ordered Al0.25In0.25Ga0.5As0.75Sb0.25 (space group No. 38) / OFR2 / ΔH_mix relative to In2Ga2As3Sb (Amm2) and Al2Ga2As3Sb (Amm2): 24.13 meV per atom
Cs2KYNb2O8 (space group P3m1) / r2SCAN+D3(BJ) (remark: doubtful: the cell and its end members may not have kept one structure) / ΔH_mix relative to K3YNb2O8 (P-3m1) and Cs3YNb2O8 (P-3m1): 1.481 meV per atom
Bi1 Sb1 Se3 (space group No. 11) / optB88-vdW / calculated lowest direct band-gap energy E_dir: 0.576 eV
Ag1 In1 Te2 (space group No. 121), (110) biaxial strain, ε = +1% / PET-MAD-S 1.6 (machine-learned potential) / average volume per atom: 35.0 Å³/atom; vs lab value: unstrained Ag1 In1 Te2 (I-42d): volume = 33.02 Å³/atom (diffraction)
Cl3 Na1 Pb1 (space group No. 6) / DFT (r2SCAN) / lowest zone-center optical phonon frequency (negative if imaginary): 31.53 cm^-1 / mean clamped-ion dielectric constant: 2.853 / direction-averaged n(0): 1.689
ordered MgS0.5Te0.5 (space group No. 160), (0001) biaxial strain, ε = +4.5% / DFT (PBEsol) / ΔE vs. the undeformed cell: 25.17 meV per atom / average in-plane normal stress (+ tensile, − compressive): 3.117 GPa
ordered In0.25Ga0.75P0.75Sb0.25 (space group No. 156) / hybrid DFT (HSE06) / heat of formation: -0.33 eV per atom
cubic perovskite AgTaO3 / SOGGA (remark: without LO-TO splitting) / ω_max(Γ): 569 cm^-1
InAl3P3As (space group Pmm2), -0.75% biaxial strain in the (001) plane / DFT (r2SCAN) / εs: 10.3
Ge1 Sn2 Te3 (space group No. 164) / DFT (PBEsol) / heat of formation: -0.22 eV per atom
Cu2 S4 V1 (space group No. 111), ε_biax = +2.4% in the (001) plane, all other strains zero / rVV10 / density of states N(E) averaged over approximately EF ± 0.2 eV: 0.828 states/eV per atom / ΔE vs. the undeformed cell: 8.037 meV per atom / average in-plane normal stress (+ tensile, − compressive): 2.353 GPa
C6 Hf2 Mo3 V1 (space group No. 156) / AM05 (remark: doubtful: it includes the strain energy of another functional's geometry) / heat of formation: -0.37 eV per atom
EuGe2-type BaSi2 / DFT (PBEsol) / ρab (phonon-limited, 300 K): 22.86 μΩ·cm / phonon-induced electrical resistivity in the c direction at room temperature: 41.64 μΩ·cm / dimensionless electron–phonon coupling λel-ph: 0.419 / electronic MFP λe (T = 300 K): 7.849 nm
ordered K0.5Na0.5InBr2 (space group No. 10) / EV93 / calculated lowest direct band-gap energy E_dir: 2.941 eV
Bi2O2Se (space group I4/mmm), at 5 GPa / DFT (r2SCAN) (remark: without LO-TO splitting) / ω_max(Γ): 461 cm^-1
Ta2CuAl (space group I4/mmm) / DFT (r2SCAN) / heat of formation: -0.12 eV per atom
HfZrCo2As2 (space group P-4m2), on the lattice of HfZrIr2As2 / DFT (r2SCAN) / calculated band-gap energy: 1.01 eV
Ag1 Sn4 (space group No. 68) / DFT (PBEsol) (remark: without LO-TO splitting) / ω_max(Γ): 149 cm^-1
Ba1 Cd1 O8 S2 (space group No. 148) / DFT (r2SCAN) / lowest zone-center optical phonon frequency (negative if imaginary): 82.63 cm^-1 / mean clamped-ion dielectric constant: 2.798 / direction-averaged n(0): 1.673 / birefringence (ne − no): -0.018
ordered Ba0.25Sr0.5Ca0.25Se (space group No. 65), ε_biax = +1.5% in the (010) plane, all other strains zero / GLLB-SC / calculated lowest direct band-gap energy E_dir: 4.250 eV
gamma-TiCu (space group No. 129), [100], [001] shear strain component = +3% / HISS (remark: without LO-TO splitting) / ω_max(Γ): 333 cm^-1
Ni1 Pd3 Si8 (space group No. 221) / DFT (PBEsol) / density of states N(E) averaged over approximately EF ± 0.4 eV: 0.324 states/eV per atom
Li1 Ni1 P1 (space group No. 129), constrained to the RhNiP lattice / HISS / calculated band-gap energy: 0.00 eV
Au1 Cl2 I1 Na1 Rb3 (space group No. 6), [100], [010] shear strain component = +0.75% / PBEsol+D3 / calculated band-gap energy: 2.94 eV
orthorhombic GeS (space group No. 62), [010], [100] shear strain component = +1.5% / r2SCAN+rVV10 / ΔE vs. the undeformed cell: 0.368 meV per atom / shear component of the stress tensor: 0.362 GPa
Ba1 Br5 Sb1 Sr3 (space group No. 44), (010) biaxial strain, ε = -1.6% / PET-OMat-S (machine-learned potential) / ΔE vs. the undeformed cell: 2.983 meV per atom / average in-plane normal stress (+ tensile, − compressive): -0.782 GPa
wurtzite GaN (space group P63mc), -1.2% uniaxial strain along [1-100] / DFT (r2SCAN) / ΔE vs. the undeformed cell: 1.575 meV per atom / uniaxial stress (tension positive): -3.628 GPa
Ag3 La1 Zn2 (space group No. 191) / hybrid DFT (HSE06) / density of states N(E) averaged over approximately EF ± 0.2 eV: 0.488 states/eV per atom
Mg4 O3 Te5 (space group No. 146) / PET-OMAD-S (machine-learned potential) / frequency of the highest optical mode at Γ in the computed cell: 409.2 cm^-1
P6 Si1 Sn5 (space group No. 8) / r2SCAN+rVV10 / average volume per atom: 25.6 Å³/atom
Cu2 Hg1 S1 Se1 Sn1 Te2 (space group No. 8) / PET-OMat-S (machine-learned potential) / lowest zone-center optical phonon frequency (negative if imaginary): 32.10 cm^-1
Ti2Pt (space group C2/m) / DFT (r2SCAN) / average volume per atom: 15.9 Å³/atom